First-principles data

According to r2SCAN+rVV10, MgSc2HfTe6 (space group I41/amd) has a bulk modulus of 40 GPa.

According to r²SCAN, GdHO (space group F$\bar{4}$3m, no. 216) has a bulk modulus of 128 GPa.

At the r²SCAN level, hexagonal MoP shows a bulk modulus of 230 GPa. In experiments on MoP (P-6m2), the bulk modulus is 213 GPa (WC-type hexagonal, powder, 300 K, high-pressure synchrotron XRD).

According to r²SCAN, Ca$_{4}$Lu$_{2}$O$_{7}$ (space group Cmcm, no. 63) has a bulk modulus of 126 GPa.